Computed values

compound, symmetry, system, functional, remark, result, measured
Ag₂HgGeS₄, "I4̄2m, No. 121", "S-site Se, 1 in 16", hybrid DFT (HSE06), -, calculated largest energy gap near the Fermi level 1.140 eV; calculated E_gap (HOMO-LUMO) 1.140 eV, -
Mg3AlPb11S15, Cm, -, hybrid DFT (HSE06), -, calculated largest energy gap near the Fermi level 0.980 eV; calculated E_gap (HOMO-LUMO) 0.000 eV, -
Cs₂PuO₂Cl₄, "C2/m, No. 12", -, DFT (PBEsol), -, calculated largest energy gap near the Fermi level 0.956 eV; calculated E_gap (HOMO-LUMO) 0.192 eV, -
ilmenite LiNbO₃, -, "Nb-site Rh, 1 in 8", DD-RSH-CAM, doubtful, calculated largest energy gap near the Fermi level 2.919 eV, "undoped LiNbO3 (ferroelectric, R3c): optical gap 3.78 eV (direct, optical absorption)"
MgY₂HfO₆, "P2₁/c, No. 14", "neutral missing O atom (site 3 of 3), 40-atom cell", hybrid DFT (HSE06), -, calculated largest energy gap near the Fermi level 3.655 eV; calculated E_gap (HOMO-LUMO) 2.548 eV, -
SrY2O4, Fd-3m, -, r2SCANh, -, calculated largest energy gap near the Fermi level 5.134 eV; calculated E_gap (HOMO-LUMO) 5.134 eV, SrY2O4 (Pnma): band gap 6.1 eV (vacuum-ultraviolet reflectance)
Rb₂AgCrCl₆, "Fm3̄m, No. 225", "neutral missing Ag atom, 40-atom cell", DD-r2SCANH, -, calculated largest energy gap near the Fermi level 3.007 eV; calculated E_gap (HOMO-LUMO) 0.828 eV; cell spin magnetic moment 11 Bohr magnetons; highest spin moment of any atom 3.033 Bohr magnetons, -
rhombohedral Al₄C₃, "R3̄m, No. 166", -, PBEsol+D3(BJ), -, calculated largest energy gap near the Fermi level 1.254 eV; calculated E_gap (HOMO-LUMO) 1.254 eV, band gap 3.0 eV (approximate value)
Mg₂PN₃, "Cmc2₁, No. 36", "P-site Ga, 1 in 6", DFT (PBEsol), "doubtful: the moment doesn't fit the electron count, so bands are partly filled on this k-mesh", calculated largest energy gap near the Fermi level 3.253 eV; calculated E_gap (HOMO-LUMO) 0.000 eV, "undoped Mg2PN3 (Cmc21): band gap 5.0 eV (powder, diffuse reflectance)"
cubic BP, -, "B-site Cd, 1 in 27", optB88-vdW, -, calculated largest energy gap near the Fermi level 0.791 eV; calculated E_gap (HOMO-LUMO) 0.000 eV, "undoped BP (zincblende, F-43m): band gap 2.1 eV (300 K)"
YSeF, "P6₃/mmc, No. 194", "Se-site As, 1 in 8", DSH, "doubtful: differences from other cells or methods may come from unequal k-meshes, smearings or other settings", calculated largest energy gap near the Fermi level 1.372 eV, -
Rb2Ag2ZrSe2Te2, C2, "neutral Se vacancy, 36-atom cell", HSE03, -, calculated largest energy gap near the Fermi level 1.999 eV; calculated E_gap (HOMO-LUMO) 1.999 eV, -
Cd₃Zn₂Se₂Te₃, "Cm, No. 8", "Cd-site In (next to 4 Se), 1 in 9", hybrid DFT (HSE06), -, calculated largest energy gap near the Fermi level 0.554 eV; calculated E_gap (HOMO-LUMO) 0.000 eV, -
WMo₃S₆Te₂, "Pm, No. 6", -, revM06, -, calculated largest energy gap near the Fermi level 2.744 eV; calculated E_gap (HOMO-LUMO) 2.744 eV, -
Si₂CN₄, "Aea2, No. 41", "C-site Ni, 25% Ni", hybrid DFT (HSE06), -, calculated largest energy gap near the Fermi level 2.884 eV; calculated E_gap (HOMO-LUMO) 2.449 eV, -
LiBaP, "P6̄m2, No. 187", "Ba-site La, 1 in 8", hybrid DFT (HSE06), "doubtful: the moment doesn't fit the electron count, so bands are partly filled on this k-mesh", calculated largest energy gap near the Fermi level 1.075 eV; calculated E_gap (HOMO-LUMO) 0.000 eV; cell spin magnetic moment 0.750 Bohr magnetons; highest spin moment of any atom 0.098 Bohr magnetons, -
Zn₃AsCl₃, "Pm, No. 6", "As-site P, 1 in 4", SG4, -, calculated largest energy gap near the Fermi level 1.257 eV; calculated E_gap (HOMO-LUMO) 1.257 eV, -
tetragonal Pb₃O₄, -, "Pb-site Te (3-fold site), 1 in 12", hybrid DFT (HSE06), -, calculated largest energy gap near the Fermi level 2.099 eV; calculated E_gap (HOMO-LUMO) 2.099 eV, "undoped Pb3O4 (red lead, P42/mbc): band gap 2.14 eV"
CaCuPtO₄, "Imma, No. 74", "neutral missing Cu atom, 28-atom cell", PBEsol+SOC, "doubtful: the moment doesn't fit the electron count, so bands are partly filled on this k-mesh", calculated largest energy gap near the Fermi level 0.546 eV; calculated E_gap (HOMO-LUMO) 0.000 eV, -
Sc3InAl2N6, Pmmm, -, hybrid DFT (HSE06), -, calculated largest energy gap near the Fermi level 1.914 eV; calculated E_gap (HOMO-LUMO) 1.914 eV, -
HgGa₂Po₄, "I4̄, No. 82", "Ga-site Si (site 1 of 2), 1 in 10", hybrid DFT (HSE06), -, calculated largest energy gap near the Fermi level 0.308 eV; calculated E_gap (HOMO-LUMO) 0.000 eV, -
Ruddlesden-Popper Ba₂ZrO₄, -, "Zr-site Ce, 1 in 5", hybrid DFT (HSE06), -, calculated largest energy gap near the Fermi level 4.600 eV; calculated E_gap (HOMO-LUMO) 4.600 eV, -
Ca₄NiO₆, "R3̄c, No. 167", "O-site S, 1 in 24", r2SCAN+rVV10, -, calculated largest energy gap near the Fermi level 1.400 eV; calculated E_gap (HOMO-LUMO) 1.400 eV, -
MgCdHg2Se4, P3m1, "neutral Mg vacancy, 32-atom cell", hybrid DFT (HSE06), "doubtful: the moment doesn't fit the electron count, so bands are partly filled on this k-mesh", calculated largest energy gap near the Fermi level 0.702 eV; calculated E_gap (HOMO-LUMO) 0.000 eV; cell spin magnetic moment 1 Bohr magnetons; highest spin moment of any atom 0.185 Bohr magnetons, -